DFT results

CaZn2Sb2 in P-3m1, No. 164 | PET-OMat-S (machine-learned potential) | volume: 26.2 Å³/atom; vs expt.: volume 25.50 Å³/atom (diffraction)
Mo2IrCu in P4mm, No. 99 | PBE | density of states within about 0.2 eV of the Fermi level: 1.219 states/eV per atom | mean Fermi velocity: 2.218 10⁵ m/s